DFT results

Formula & Symmetry & Case & Functional & Result & measured \\
\hline
AlBN2 & Pmm2, orthorhombic & at 1.5 GPa & r2SCAN+D3(BJ) & mean atomic volume 11 Å³ per atom & - \\
MgHgZn4S6 & R3m & - & PBEsol & mean atomic volume 21 Å³ per atom & - \\
HfSSe & P3m1, trigonal & - & LDA & harmonic average of the effective mass of holes over crystal directions 0.255 m_0 & - \\
ordered Mg0.5Zn0.5O & R3m, rhombohedral & +0.8% biaxial strain in the (0001) plane & GLLB-SC & calculated smallest direct gap 3.747 eV & Mg0.5Zn0.5O (alloy, P63mc): band gap = 4.5 eV (film) \\
ordered Hf0.75Zr0.25O2 & P2/m, monoclinic & at 3 GPa & WC & harmonic average of the effective mass of holes over crystal directions 1.886 m_0 & - \\
SnGeSeTe & Pm & at 1 GPa & rev-vdW-DF2 & mean atomic volume 27 Å³ per atom & - \\
CuSO4 & F-43m & - & PBE & mean atomic volume 21 Å³ per atom & CuSO4 (Pnma): volume = 11.30 Å³/atom (diffraction) \\
Zn5Pb2S6Se & R3m, rhombohedral & - & PBE & CBM effective mass 0.97 m_0 & - \\
C54 TiSi2 & Fddd & - & PBEsol & lattice parameter a 4.762 Å; lattice parameter b 8.182 Å; lattice parameter c 8.498 Å; crystallographic density D_x 4.174 g/cc; average nearest-neighbour interatomic distance 2.523 Å & a = 4.8, b = 8.268, c = 8.552 Å (diffraction, on the paper's own axes), density = 4.07 g/cm³ \\
Nb2CN & Pmmn, orthorhombic & +1% uniaxial strain along [001] & PBEsol & mean atomic volume 11 Å³ per atom & - \\
In6Fe6Er & Immm, orthorhombic & - & PBE & mean atomic volume 17 Å³ per atom & - \\
TiAs & P6_3/mmc, hexagonal & +2% biaxial strain in the (0001) plane & PBE & DOS within ~0.2 eV of E_F 0.511 states/eV per atom; strain energy 7.172 meV per atom; average in-plane stress (tensile positive) 3.379 GPa & - \\
2H-WSe2 & P6_3/mmc, hexagonal & +1.6% biaxial strain in the (0001) plane & LDA & mean atomic volume 20 Å³ per atom & unstrained WSe2 (P63/mmc): volume = 20.26 Å³/atom (diffraction) \\
PtTiSi & Pnma, orthorhombic & +2.4% biaxial strain in the (100) plane & MACE-MPA-0 (machine-learned potential) & mean atomic volume 15 Å³ per atom & - \\
ordered Ta5Ge1.5Si1.5 & Fmm2, orthorhombic & +2% uniaxial strain along [100], other dimensions held & PBE & DOS within ~0.4 eV of E_F 0.391 states/eV per atom; strain energy 6.609 meV per atom; σ_uniaxial (tensile > 0) 6.725 GPa & - \\
anti-Ruddlesden-Popper Ba4Sb2O & I4/mmm, tetragonal & +3% uniaxial strain along [110] & SCAN & calculated smallest direct gap 0.947 eV & - \\